PBE run on TlSr (space group Pm-3m), using the SrCd cell parameters finished: theoretical bandgap = 0.00 eV
PET-OMat-S (machine-learned potential) run on CuAgCl2 (space group R-3m) finished: E_form = -0.46 eV atom⁻¹
r²SCAN run on NbZrN2 (space group P4/mmm), +3.6% (001) biaxial strain finished: DOS near E_F (about ±0.2 eV) = 0.478 states/eV per atom, strain-induced change in total energy = 51.96 meV atom⁻¹, average in-plane stress (σ_xx + σ_yy)/2 (tensile > 0) = 19.15 GPa
PBEsol run on AlBN2 (space group Cm), uniaxial [010] strain of +4.5%, laterally clamped finished: conduction-band effective mass = 0.75 m_e
PBEsol run on Sn4SiGe3 (space group Pm) finished: DOS near E_F (about ±0.2 eV) = 0.124 states/eV per atom
LDA run on PdPtSe2S2 (space group P2_1/c), +1.6% (001) biaxial strain finished: directionally averaged hole effective mass (harmonic mean) = 0.712 m_e
LDA run on In3As2Sb (space group I-4m2) finished: E_form = -0.16 eV atom⁻¹
PBE+D3(BJ) run on Mo2S3Se (space group P3m1), uniaxial [11-20] strain of -0.5% finished: lattice parameter a = 3.178 angstrom, unit-cell parameter c = 12.24 angstrom, crystal density = 5.712 g cm⁻³, average nearest-neighbor distance ⟨d_NN⟩ = 2.419 angstrom, shortest Mo–X distance (X in the first shell) = 2.394 angstrom, first-shell Mo bond distance (max.) = 2.520 angstrom
PBEsol run on SiGe (space group R-3m), +1.5% (0001) biaxial strain (remark: doubtful: the gap is so narrow that the bands may be inverted) finished: conduction-band effective mass = 0.04 m_e
MACE-MPA-0 (machine-learned potential) run on VTi4N5 (space group R-3m), +0.75% (11-20) biaxial strain finished: volume per atom = 9.4 Å3/atom
GFN1-xTB (tight binding) run on ZrS2 (space group P6_3/mmc) (remark: doubtful: it relaxed to a cell whose proportions differ from the given one's by over 8%) finished: relative energy vs. the Fm-3m polymorph = 196.6 meV atom⁻¹
PET-OMat-S (machine-learned potential) run on SnO2, nanosheet, -1% in-plane uniaxial strain perpendicular to the shortest lattice vector finished: strain-induced change in total energy = 1.108 meV atom⁻¹, 2D uniaxial stress σ (positive in tension) = -1.182 N/m
optB88-vdW run on fcc In (remark: doubtful: it includes the strain energy of another functional's geometry) finished: energy relative to bcc = -6.65 meV atom⁻¹
PBEsol run on MgIr2Al (space group Fm-3m) (remark: without LO-TO splitting) finished: highest-frequency Γ mode without LO–TO splitting = 368 cm-1
MACE-MPA-0 (machine-learned potential) run on Ti3VSi4 (space group Pmmm), +0.5% (001) biaxial strain finished: volume per atom = 14.1 Å3/atom
PET-OMat-S+D3(BJ) (machine-learned potential) run on Mo4Se7Te (space group Cm) finished: G_Hill = 32.75 GPa, E_VRH = 81.85 GPa, Poisson's ratio (Voigt–Reuss–Hill average) = 0.250
HSE06@PBE run on orthorhombic SnCdO3, uniaxial [010] strain of +1.5% finished: theoretical direct band gap = 2.434 eV [experiment: unstrained SnCdO3 (Pnma): optical gap = 3.0 eV (at an unstated temperature)]
PBEsol run on TiCo2MnO6 (space group R3) finished: crystal density = 5.544 g cm⁻³, average nearest-neighbor distance ⟨d_NN⟩ = 1.888 angstrom, lattice parameter a = 4.885 angstrom, unit-cell parameter c = 13.77 angstrom, ⟨d⟩ from the Co site to its 6 NNs = 2.030 angstrom
PET-OMat-S (machine-learned potential) run on FeAgK2H6 (space group P4/mmm) finished: lowest Γ-point phonon frequency excluding acoustic modes (imaginary reported as negative) = 66.53 cm-1
rev-vdW-DF2 run on NbWS2Te2 (space group P-6m2), -3.6% biaxial strain in the (0001) plane finished: volume per atom = 20.6 Å3/atom
SevenNet-0 (machine-learned potential) run on WCeSr2S6 (space group P4/mmm), P = 4 GPa finished: volume per atom = 24.2 Å3/atom
PBEsol run on NiPdPtFe (space group Pmmm), +3% (001) biaxial strain finished: magnetization M = 1.17 Bohr magnetons per atom
PBEsol run on Cu2Au3Pd2Si3 (space group P2/m), uniaxial [010] strain of +1.6% finished: first-shell Cu bond distance (max.) = 2.882 angstrom, ⟨ε_⊥⟩ = -0.736 %
PET-OMat-S (machine-learned potential) run on Pt3Ru3Ce2B4 (space group P6/mmm) finished: E_form = -0.52 eV atom⁻¹